Calculations on C2NbV [P-6] with r²SCAN+rVV10 yield a calculated band gap of 0.00 eV.
Calculations on LaNi2Sn2 [I4/mmm] (at 4 GPa) with MACE-MPA-0 (machine-learned potential) yield a volume of 20.4 Å³ per atom.
Calculations on ordered Zr0.25Ti0.75Si [Pm] (+1% biaxial strain parallel to (100)) with PET-OMAD-S (machine-learned potential) yield an energy relative to the unstrained cell of 2.808 meV/atom and a mean in-plane stress, positive in tension of 2.892 GPa.
Calculations on CdNa2Se4Sn [C2/m] (-0.75% biaxial strain parallel to (010)) with DFT-PBEsol yield a volume of 23.5 Å³ per atom.
With DFT-r2SCAN, we obtain for Ge6PbSi5 [Cm] a mean distance from the Pb site to its 4 nearest neighbours of 2.632 Å.
With MACE-MPA-0+D3(BJ) (machine-learned potential), we obtain for ordered AlTe0.5Se0.25S0.25 [P3m1] (under 2 GPa) (remark: without LO-TO splitting) a highest zone-center phonon of 416 cm⁻¹.
Calculations on an isolated sheet of SnTe4Zr (ε_xx = +2.4%, other strain components zero, x ∥ shortest lattice vector) with DFT (LDA) yield a density of states within about 0.2 eV of the Fermi level of 0.339 states/eV per atom, an energy relative to the unstrained cell of 3.742 meV/atom and a uniaxial stress, positive in tension of 1.127 N/m.
With DFT-PBE, we obtain for Al2GaSb3 [P3m1] a shear modulus (Hill average) of 28.97 GPa, a Young's modulus (Hill average) of 72.35 GPa, an elastic constant C11 of 91.34 GPa, an elastic constant C12 of 28.92 GPa and an elastic constant C13 of 23.57 GPa.
With DFT-r2SCAN, we obtain for Si5Ge7 [C2] a volume of 19.7 Å³ per atom.
Calculations on ReSe4W [P-6m2] (under 0.5 GPa) with DFT (LDA) yield a density of states within about 0.2 eV of the Fermi level of 0.591 states/eV per atom and a largest spin moment on one atom of 0.000 μB.
With DFT-PBE, we obtain for cubic perovskite SrNbO3 [Pm-3m] (+2% uniaxial strain along [001]) a density of states within about 0.2 eV of the Fermi level of 0.256 states/eV per atom, an energy relative to the unstrained cell of 4.075 meV/atom and a uniaxial stress, positive in tension of 5.007 GPa.
Calculations on cubic perovskite CoO3Sr [Pm-3m] (-1.6% biaxial strain parallel to (001)) with DFT-HSE06 yield a calculated band gap of 0.00 eV.
With PET-MAD-S 1.6 (machine-learned potential), we obtain for O2Ti-II (+1% [010] uniaxial strain) an energy relative to the unstrained cell of 0.562 meV/atom and a uniaxial stress, positive in tension of 1.813 GPa.
With MACE-MPA-0 (machine-learned potential), we obtain for PbS6SnSrTi [F-43m] a formation energy of -0.76 eV per atom.
With PBE+D3(BJ), we obtain for Mo3ReS6Se2 [P3m1] (+1.5% biaxial strain in the (0001) plane) a strain normal to the (0001) plane of -0.845 %.
With WC, we obtain for AlN2Y [I4_1/amd] an electron effective mass of 0.34 electron masses.
With SCAN, we obtain for LaO3Sc [R-3c] (under 4 GPa) a hole mass (harmonic mean over directions) of 0.857 m_e.
Calculations on CHfTiW [P-6m2] with DFT-PBEsol yield a formation energy of -0.22 eV per atom.
Calculations on Mn3Co3Pt2 [P4mm] (-1.2% uniaxial strain along [110]) with PET-OMat-S (machine-learned potential) (remark: not the ground state) yield a volume of 13.1 Å³ per atom.
Calculations on an isolated sheet of ordered Sb2Se1.5Te1.5 (biaxial strain ε_∥ = +1.5%) with DFT-PBEsol (remark: doubtful) yield an ionization energy of 4.98 eV.
Calculations on AlCWZr [P3m1] (ordered P3m1 structure with 33% unlike-atom pairs) with DFT-PBE (remark: doubtful: it includes the strain energy of another functional's geometry) yield a formation energy of -0.41 eV per atom.
Calculations on FLi [F-43m] with DFT-PBE yield a volume of 10.4 Å³ per atom. Experiment gives FLi (Fm-3m) a volume of 8.17 Å³/atom (diffraction).
Calculations on PdSe2 [Pa-3] (+2.4% uniaxial strain along [001]) with rev-vdW-DF2 yield a volume of 20.2 Å³ per atom. Experiment gives unstrained PdSe2 (Pbca) a volume of 21.20 Å³/atom (diffraction).
Calculations on LuO3Y [P6_3/mmc] ([0001] axis strained by -3.6%, remaining dimensions unchanged) with DFT-PBEsol yield a mean distance to the nearest neighbour of 2.148 Å, a shortest distance from Lu to its first shell of neighbours of 2.100 Å and a longest distance from Lu to its first shell of neighbours of 2.125 Å.
With MACE-MPA-0 (machine-learned potential), we obtain for Ag2O4SnZn [P-3m1] a lowest optical phonon at the zone centre (negative if imaginary) of 23.70 cm⁻¹.
Calculations on ordered Hg0.5Zn0.5Se [R3m] (-2% biaxial strain parallel to (0001)) with PET-OMat-S (machine-learned potential) (remark: without LO-TO splitting) yield a highest zone-center phonon of 197 cm⁻¹.
Calculations on Hf2N4Si [Imma] with PET-OMat-S (machine-learned potential) yield a bulk modulus of 207 GPa.
Calculations on CsScMoWO8 [P3m1] with RPBE yield a calculated smallest direct gap of 3.754 eV.
Calculations on MoSeTe [P3m1] (-1.5% biaxial strain parallel to (0001)) with PBE0@PBE yield a calculated band gap of 1.30 eV.
With PET-OMat-S (machine-learned potential), we obtain for ordered GaAs0.75Sb0.25 [Cm] (+0.5% biaxial strain parallel to (001)) an energy relative to the unstrained cell of 0.428 meV/atom and a mean in-plane stress, positive in tension of 0.530 GPa.
With DFT-PBE, we obtain for AlGaInO6Sc [Cm] ([010] axis strained by +3%, remaining dimensions unchanged) a calculated smallest direct gap of 2.005 eV.
Calculations on SbTiO3 [P4mm] with PBE+rVV10L+U yield a density of states within about 0.2 eV of the Fermi level of 0.160 states/eV per atom, a spin polarisation near the Fermi level of 74.72 % and a largest spin moment on one atom of 0.763 μB.